DFT (r2SCAN) predicts that BaCrNiAs2 (I-4m2) (at 4 GPa) (remark: doubtful) has a total magnetic moment per atom of 0.4 μB per atom. DFT (PBEsol) predicts that HgZnSe2 (P-4m2) (at 3 GPa) has a V/N of 24 Å³ per atom. DFT (r2SCAN) gives BeHF (I212121) a V/N of 10 Å³ per atom. DFT (r2SCAN) predicts that IrPt2Ni (Pmmm) (remark: doubtful) has an incompressibility of 264 GPa. hybrid DFT (HSE06) gives V3Cu2 (I4/mmm) (at 3 GPa) a frequency of the lowest Γ-point optical mode (negative values denote imaginary frequencies) of 122.9 1/cm. DFT-LDA gives ScZnAlO4 (R3m) (-3.6% uniaxial strain along [0001]) an energy relative to the unstrained structure of 10.32 meV per atom and a uniaxial stress (+ tensile, − compressive) of -8.502 GPa. DFT (r2SCAN) gives Al2PSb (Pmc21) (+1.2% uniaxial strain along [001]) an energy relative to the unstrained structure of 1.502 meV per atom and a uniaxial stress (+ tensile, − compressive) of 1.627 GPa. DFT-LDA predicts that Au4In2Sn3BiSb2 (I-42m) (remark: doubtful: it includes the strain energy of another functional's geometry) has an enthalpy of mixing ΔH_mix from the P-4m2 end members Au2InSn2Sb and Au2InBi2Sb of -1.775 meV per atom. r2SCAN+rVV10 gives ScIn2SbTe6 (Pm) (remark: without LO-TO splitting) a highest optical phonon frequency at Γ of 220 1/cm. DFT (PBEsol) gives Mg7S2Se3Te2 (R3m) (-1% biaxial strain in the (0001) plane) (remark: doubtful) a mean electronic dielectric constant ε∞ of 4.956 and a direction-averaged n(0) of 2.226. DFT (PBEsol) gives Ag2NaAsSe4 (I-4) an E_form of -0.2 eV per atom. mBEEF gives Mg2Sc6N (Fm-3m) a V/N of 21 Å³ per atom. DFT (r2SCAN) predicts that MgCa2S3 (Immm) (remark: doubtful) has an effective mass of electrons of 0.44 m₀. PBE0 gives Ba2Pd2TeSe (C2/m) a V/N of 27 Å³ per atom. DFT (r2SCAN) predicts that LaAuSe2 (C2/m) (-3% biaxial strain in the (001) plane) has a cell parameter a of 7.462 Å, a cell parameter along the b axis of 4.699 Å, a lattice parameter c of 7.091 Å, a ρ of 6.929 g/cm3, a mean nearest-neighbor separation of 2.565 Å and a shortest bond length from Se to its first coordination sphere of 2.419 Å. PET-OMAD-S (machine-learned potential) gives ScZrRu2 (Fm-3m) a V/N of 16 Å³ per atom. DFT (PBEsol) gives Mg2Cd3S3Se2 (R3m) a directionally averaged hole effective mass (harmonic mean) of 0.343 m₀, an arithmetic mean of the Voigt and Reuss shear moduli of 16.57 GPa, a polycrystalline Young's modulus (Hill) of 45.18 GPa, a single-crystal elastic constant C11 of 82.41 GPa and a single-crystal elastic constant C12 of 43.69 GPa. r2SCAN+D3(BJ) predicts that Sc4S (R-3m) (at 1 GPa) has a V/N of 22 Å³ per atom. DFT (r2SCAN) gives V5Mo (P4/mmm) (remark: without LO-TO splitting) a highest optical phonon frequency at Γ of 284 1/cm. Experiment gives unstrained NbRu2Al (Fm-3m) a volume of 14.43 Å³/atom (diffraction). PET-OMat-S (machine-learned potential) predicts that L21 NbRu2Al (+0.5% biaxial strain in the (001) plane) has a V/N of 15 Å³ per atom. In experiments on SiO2 (Cc), the refractive index is 1.47 (tridymite, at 589 nm, average over directions). In experiments on SiO2 (phase not stated), the electronic permittivity is 2.3 (from n squared). r2SCAN+D4 gives SiO2 (Cc) a frequency of the lowest Γ-point optical mode (negative values denote imaginary frequencies) of 48.62 1/cm, a mean electronic dielectric constant ε∞ of 2.176 and a direction-averaged n(0) of 1.475. hybrid DFT (HSE06) predicts that V8Au (I4/mmm) has a near-Fermi-level density of states (DOS, window half-width ≈ 0.2 eV) of 0.692 states/eV per atom. DFT (PBEsol) gives Ba2PtCuSb2 (P-6m2) (remark: doubtful) a basal-plane resistivity due to electron-phonon scattering at 300 K of 35.23 μΩ·cm and an electron-phonon mass enhancement parameter λ of 0.524. SevenNet-0 (machine-learned potential) predicts that Hf2Zr8CuAu (I4/mmm) has a transverse wave speed cT in a polycrystalline solid of 1.196 km s⁻¹ and a Debye temperature from elastic constants of 145.3 K.